{"compound": "In3P2Sb", "space_group": "I-4m2", "method": "PBEsol", "shear modulus (Hill average) [GPa]": 26.42, "Young's modulus (Hill average) [GPa]": 68.56, "elastic constant C11 [GPa]": 97.67, "elastic constant C12 [GPa]": 27.92, "elastic constant C13 [GPa]": 44.49, "elastic constant C33 [GPa]": 78.86}
{"compound": "CSi3", "space_group": "P-6m2", "method": "LDA", "density of states within about 0.2 eV of the Fermi level [states/eV per atom]": 0.164}
{"compound": "Al3Rh2Ti", "space_group": "P4/mmm", "system": "+1.5% isotropic strain within the (001) plane", "method": "AM05", "volume [Å³/atom]": 14.2}
{"compound": "NiMo", "space_group": "P2_1/m", "method": "PET-OMat-S (machine-learned potential)", "lowest optical phonon at the zone centre (negative if imaginary) [cm⁻¹]": 125.5}
{"compound": "CuMoTiHf", "space_group": "F-43m", "method": "HSE06", "lowest optical phonon at the zone centre (negative if imaginary) [cm⁻¹]": 164.5}
{"compound": "CdPdAu6", "space_group": "I4/mmm", "system": "at 6 GPa", "method": "HSE06", "lowest optical phonon at the zone centre (negative if imaginary) [cm⁻¹]": 62.93}
{"compound": "Be2HgCd2Te5", "space_group": "R3m", "method": "PBEsol", "energy of formation [eV/atom]": -0.23}
{"compound": "sodium hexachlorotitanate(IV)", "space_group": "P-3m1", "method": "PBEsol", "remark": "doubtful: two programs disagree under PBEsol", "volume [Å³/atom]": 25.7}
{"compound": "La2YMg", "space_group": "Pmmm", "method": "r²SCAN+SOC", "volume [Å³/atom]": 33.3}
{"compound": "ScY3O6", "space_group": "R-3", "system": "uniaxial strain ∥ [11-20]: -1%", "method": "r²SCAN", "remark": "without LO-TO splitting", "top optical phonon [cm-1]": 642}
{"compound": "Hf6TeSe3", "space_group": "Amm2", "system": "same cell size and shape as Ti6TeSe3", "method": "r²SCAN+rVV10", "density of states within about 0.2 eV of the Fermi level [states/eV per atom]": 0.346}
{"compound": "SnPb2MgS4", "space_group": "C2/m", "system": "same cell size and shape as MgPb2SnSe4", "method": "r²SCAN", "calculated band gap [eV]": 1.07}
{"compound": "cadmium carbodiimide", "space_group": "I-42d", "method": "optB88-vdW", "hole mass (harmonic mean over directions) [m_e]": 1.780}
{"compound": "Mg2Ge2As3P", "space_group": "C2", "method": "MACE-MPA-0 (machine-learned potential)", "volume [Å³/atom]": 24.7}
{"compound": "NbSi5C4Ge2", "space_group": "P3m1", "method": "r²SCAN", "density [g/cm³]": 4.311, "mean distance to the nearest neighbour [Å]": 1.977, "lattice constant a [Å]": 3.261, "lattice constant c [Å]": 17.84, "mean distance from the Nb site to its 3 nearest neighbours [Å]": 2.094}
{"compound": "ScTiP2", "space_group": "R-3m", "method": "r²SCAN+D3(BJ)", "density of states within about 0.2 eV of the Fermi level [states/eV per atom]": 0.496, "mean Fermi velocity [10⁵ m/s]": 4.531}
{"compound": "BaMgC2O6", "space_group": "R-3", "method": "LDA", "energy of formation [eV/atom]": -2.50, "experimental value": "BaMgC2O6 (R-3c): formation enthalpy = -2351 kJ/mol (298.15 K, temperature dependence of the solubility product)"}
{"compound": "La2AgCuSi2", "space_group": "P-6m2", "method": "HSE06", "remark": "without LO-TO splitting", "top optical phonon [cm-1]": 290}
{"compound": "Ga3InP3As", "space_group": "Amm2", "method": "r²SCAN", "calculated band gap [eV]": 1.32}
{"compound": "3R-copper(I) aluminate", "method": "HSE06", "calculated band gap [eV]": 3.52}
{"compound": "Cu3SbTe4", "space_group": "C2/m", "method": "r²SCAN", "energy of formation [eV/atom]": 0.01}
{"compound": "CuHfP", "space_group": "P-6m2", "method": "HSE06", "bulk modulus [GPa]": 170}
{"compound": "cobalt monosilicide", "space_group": "Pnma", "system": "+1.2% isotropic strain within the (001) plane", "method": "SCAN", "density of states within about 0.2 eV of the Fermi level [states/eV per atom]": 0.550}
{"compound": "RbCdP", "space_group": "P63/mmc", "method": "PET-OMAD-S (machine-learned potential)", "bulk modulus [GPa]": 31}